First-principles data

PBEsol run on B2 CsCl, at 3 GPa finished: V/N = 30.0 Å3/atom [measured: CsCl (Pm-3m) at ambient pressure: volume = 35.04 Å³/atom (diffraction)]
GLLB-SC run on Rb₂SiF₆ [Fm3̄m, no. 225] finished: m_e* = 0.60 mₑ
PBE run on MoGeSi [I4mm, no. 107] finished: electronic DOS in a window of about ±0.2 eV centered on the Fermi energy = 0.137 states/eV per atom, free-carrier plasma energy averaged over all directions = 2.188 eV, Drude plasma frequency for light polarized in the basal plane = 2.028 eV, c-axis Drude plasma frequency = 2.476 eV, direction-averaged ρλ = 56.12 10⁻¹⁶ Ω m², ρλ perpendicular to the c-axis = 63.27 10⁻¹⁶ Ω m²
GW (G₀W₀@LDA) run on B3 BeTe, at 4 GPa finished: calculated band gap = 2.61 eV [measured: BeTe (F-43m) at ambient pressure: band gap = 2.8 eV]